C15 Fe2Zr (Fd-3m) was studied in HSEsol, where its lattice constant a equals 7.141 Å. Experiment gives Fe2Zr (Fd-3m) a = 7.064 Å (polycrystal, X-ray diffraction at room temperature). Within rev-vdW-DF2, Nd10OSe14 (I41/acd) is found to have a lattice constant a of 15.644 Å and a unit-cell parameter c of 20.681 Å. As measured, it has a = 15.598, c = 20.629 Å (293 K, diffraction). Within GGA-PBE, cubic FeGe is found to have a lattice constant a of 4.663 Å. In experiments on it, a = 4.698 Å (B20, single crystal). LiInS2 (Pna21) was studied in vdW-DF2, where its lattice constant a equals 7.085 Å, its b equals 8.211 Å and its unit-cell parameter c equals 6.699 Å. Measurements on LiInS2 (Pna21) find a = 6.874, b = 8.033, c = 6.462 Å (orthorhombic wurtzite-type (beta-NaFeO2 type), Pna21 setting, X-ray diffraction, on the paper's own axes). Within rVV10, rock-salt YbSe (Fm-3m) is found to have a lattice constant a of 5.873 Å. In the lab, it shows a = 5.93 Å. Within rev-vdW-DF2, spinel Ti2LiO4 (Fd-3m) is found to have a lattice constant a of 8.392 Å. When it is measured, a = 8.405 Å (spinel, 300 K). cubic SnRb2Br6 was studied in BLYP, where its lattice constant a equals 11.350 Å. When SnRb2Br6 (Fm-3m) is measured, a = 10.6 Å (J1_1 (K2PtCl6 type), diffraction). MoB-type WB was studied in optB88-vdW, where its lattice constant a equals 3.147 Å and its unit-cell parameter c equals 16.999 Å. When WB (I41/amd) is measured, a = 3.115, c = 16.92 Å (α-MoB type, tetragonal).